Calculated properties

[HSE] ClO₆RhSr in P312 (remark: doubtful: two programs disagree under PBEsol): computed minimum direct band gap = 3.509 eV
[GW (G₀W₀@HSE06)] Pb3ZnSSe3 in Amm2: computed minimum direct band gap = 1.106 eV
[HSE12s] CsMg₂Rb₃Sn₂ in Pm: computed minimum direct band gap = 0.685 eV
[HSE] Ag₄SSe₃Te₄Y₄ in Pm, shear strain of +1.8% between the [001] and [010] directions: computed minimum direct band gap = 2.318 eV, directionally averaged hole effective mass (harmonic mean) = 0.705 m_e, total energy per atom referenced to zero strain = 0.626 meV/atom, shear stress = 0.413 GPa
[GGA-PBEsol] BiLuO₄ in I4₁/a: computed minimum direct band gap = 0.650 eV
[HSEsol] C₂HgN₂Se₂ in P2₁/c, under uniaxial strain of -3% in the [010] direction: computed minimum direct band gap = 3.259 eV
[MN12-SX] CaCl₈MgSr₂ in Cmmm, +2% biaxial strain in (100), no Poisson relaxation: computed minimum direct band gap = 5.700 eV
[HSE06+D3(BJ)] S₂Te in P6₃/mmc: computed minimum direct band gap = 1.310 eV, ΔE (vs. P212121 phase) = 232.3 meV/atom
[r²SCAN] rhombohedral BiFeO₃, shear strain of +5.4% between the [0001] and [112̄0] directions: computed minimum direct band gap = 1.941 eV
[DD-r2SCANH] HgKSbSr in P4̄3m: computed minimum direct band gap = 1.564 eV
[PBEsol+U] I₃Y, nanosheet: computed minimum direct band gap = 1.991 eV
[HSE] CuGa₂PSe₂ in I4̄m2, lattice fixed to that of CuGa₂AsSe₂: computed minimum direct band gap = 1.125 eV, median photon energy of the optical transitions = 5.261 eV
[evGW0@PBEsol] Li₈O₈SnZr in Amm2: computed minimum direct band gap = 5.903 eV
[TASK] BeP₂ in P2₁/c, +1% biaxial strain in (010), no Poisson relaxation: computed minimum direct band gap = 1.557 eV
[GGA-PBEsol] Al₄GeO₁₀Zr in Amm2: computed minimum direct band gap = 3.869 eV
[DD-RSH-CAM] half-Heusler PbPtZr: computed minimum direct band gap = 1.654 eV
[HISS] BaO₆SrTi₂ in R3m: computed minimum direct band gap = 4.340 eV [measured: BaO6SrTi2 (alloy, Pm-3m): smallest direct gap 3.96 eV (film, optical transmittance)]
[r²SCAN] Y3GaO6 in Cmc21, +2.4% uniaxial strain along [100]: computed minimum direct band gap = 4.287 eV [measured: unstrained Y3GaO6 (Cmc21): band gap 5.49 eV (powder, UV-visible absorption)]
[HSE] Ag2YGaGeO6 in C2: computed minimum direct band gap = 2.866 eV, median photon energy of the optical transitions = 9.328 eV
[HSE] SrTa2O6 in P4/mmm, -1% biaxial strain in the (001) plane: computed minimum direct band gap = 4.164 eV, median photon energy of the optical transitions = 9.678 eV, total energy per atom referenced to zero strain = 4.338 meV/atom, avg. in-plane stress (+ = tension) = -4.885 GPa [measured: unstrained SrTa2O6 (orthorhombic, Pnma): band gap 4.4 eV]
[r²SCAN] ordered In₀.₈Ga₀.₂N in I4/m, under uniaxial strain of +1.6% in the [100] direction: computed minimum direct band gap = 1.328 eV [measured: In0.8Ga0.2N (alloy, P63mc): band gap 0.98 eV (film, 10 K, photoluminescence)]
[HSE] ordered PbS₀.₂₅Te₀.₇₅ in P4/mmm, under uniaxial strain of +1% in the [001] direction: computed minimum direct band gap = 0.584 eV, total energy per atom referenced to zero strain = 1.139 meV/atom, uniaxial tensile stress (negative in compression) = 1.083 GPa
[HSE] AsP₂Sr in P1̄: computed minimum direct band gap = 1.529 eV, shear modulus (VRH average) = 27.20 GPa, E_Hill = 68.44 GPa, Poisson's ratio (Voigt–Reuss–Hill average) = 0.258, speed of sound (longitudinal, polycrystalline) = 4.588 km/s, S-wave velocity of the polycrystalline material = 2.620 km/s
[r²SCAN] CdMg₂Te₄Zn in Pmm2: computed minimum direct band gap = 2.023 eV